First-principles data

A two-dimensional structure of ordered GaSe0.5S0.5 (P-3m1, #164) (1 layer) was studied in PBE+D3(BJ), where its formation energy equals -0.57 eV/atom.
Within optB86b-vdW, the point defect Cu_{i}⁰ in ferroselite (FeSe2) (24-atom cell, Fe-rich) (remark: doubtful: it includes the strain energy of another functional's geometry) is found to have a ΔEf of 2.04 eV.
Cd4Mg3 (C2/m, #12) was studied in LDA, where its mass density equals 6.178 g/cm³, its mean nearest-neighbour distance equals 2.946 Å, its cell parameter a equals 9.573 Å, its b equals 3.204 Å, its unit-cell parameter c equals 9.180 Å and its ∠(a, c) of the conventional cell equals 93.95 deg.
Within PET-MAD-S 1.6+D3(BJ) (machine-learned potential), ordered In0.5Ga0.5Sb (P3m1, #156) is found to have a Hill-averaged shear modulus GH of 24.56 GPa, a Hill-averaged Young's modulus of 62.57 GPa, an elastic stiffness constant C11 of 79.99 GPa, an elastic stiffness constant C12 of 31.59 GPa, an elastic stiffness constant C13 of 23.28 GPa and an elastic stiffness constant C33 of 98.68 GPa.
The point defect Hg_{In} in ordered Sc0.75In0.25N (I4/mmm, #139) (1 in 4) was studied in PET-OMat-S (machine-learned potential), where its energy of substitution equals 2.97 eV.
Within LDA, the point defect Ta_{W}⁰ in W2TaN3 (P-6m2, #187) (24-atom cell, from the pure elements) (remark: doubtful: it includes the strain energy of another functional's geometry) is found to have a ΔEf of -2.41 eV.
The (110) surface plane of ordered Ta0.5Nb0.5C (P4/mmm, #123) (6.7 Å film) was studied in PBEsol, where its work function equals 3.56 eV.
The (100) surface plane of ordered Ga0.2Al0.8As (Imm2, #44) (8.1 Å film) was studied in PBE, where its mean nearest-neighbour distance equals 2.459 Å, its extent of the slab's atomic coordinates along the surface normal equals 6.592 Å and its shortest interatomic distance d_min equals 2.445 Å.
ordered Si0.75Ge0.25 (P-4m2, #115) was studied in r²SCAN, where its computed E_gap equals 0.55 eV.
The (001) surface of PbCl2-type ThS2 (Pnma) (8.6 Å film) was studied in PBEsol, where its E_vac − E_VBM equals 6.72 eV.
The (010) surface plane of WNbB2 (Amm2, #38) (4.8 Å film) was studied in LDA, where its surface energy γ equals 4.31 J/m2.
Within MACE-MPA-0 (machine-learned potential), the point defect V_{Ti}⁰ (site 2 of 2) in Ti2NbHfO8 (P1, #1) (36-atom cell, from the pure elements) is found to have a ΔEf of 6.47 eV.
The point defect V_{P}⁰ in TaP2 (I4/mmm, #139) (27-atom cell, P-rich) was studied in MACE-MPA-0 (machine-learned potential), where its ΔEf equals -0.33 eV.
Within rVV10, a two-dimensional structure of γ-GaSe (R3m, #160) (2 layers) is found to have an energy of cleavage of 0.32 J/m2.
The (100) surface plane of ordered Sr0.5Ca0.5TiO3 (I-42m, #121) (5.5 Å film) was studied in r²SCAN, where its electron affinity (EA) equals 2.19 eV.
Within PET-OMat-S (machine-learned potential), a neutral Ge vacancy (next to 2 S and 3 Se) in a sheet of Ge4SSe3 (32-atom cell, from the pure elements) (remark: doubtful: it relaxed to a cell whose proportions differ from the given one's by over 8%) is found to have a ΔEf of 1.00 eV.
Experimentally, ZnCO3 (R-3c) has a = 4.653, c = 15.026 Å (smithsonite). Within r²SCAN, calcite-type ZnCO3 is found to have a cell parameter a of 4.661 Å and a unit-cell parameter c of 14.95 Å.
Within PBE, the (100) surface plane of TaCrO4 (Cmmm, #65) (13.0 Å film) is found to have a magnetic moment per atom of 0.48 μB per atom.
In the lab, GaTe (C2/m) shows a formation enthalpy of -78 kJ/mol (298 K, calorimetry). Within r2SCAN+D3(BJ), hexagonal GaTe (remark: doubtful: it includes the strain energy of another functional's geometry) is found to have a formation energy of -0.42 eV/atom.
In experiments on H2NiO2 (P-3m1), the volume is 7.80 Å³/atom (293 K, diffraction). H2NiO2 (P-3m1, #164) was studied in r2SCAN+rVV10, where its volume equals 7.4 Å3/atom.
L12 AlZr3 was studied in r²SCAN, where its N(E) within ~0.2 eV of EF equals 0.698 states/eV per atom and its mean Fermi velocity ⟨vF⟩ equals 3.340 10⁵ m/s.
Within MS2, the (11-20) surface plane of Ga2SrH2 (P-3m1, #164) (6.7 Å film) (remark: doubtful: it includes the strain energy of another functional's geometry) is found to have a surface energy γ of 1.06 J/m2.
Within r²SCAN, Ta4HfC5 (C2/m, #12) is found to have a N(E) within ~0.2 eV of EF of 0.259 states/eV per atom.
In the lab, AlN (P63mc) shows an ionisation energy of 9.5 eV (air-exposed epitaxial film, unchanged after sputter and anneal, synchrotron ARUPS). Within LDA, the (110) surface plane of AlN (F-43m, #216) (13.9 Å film) is found to have an E_vac − E_VBM of 5.77 eV.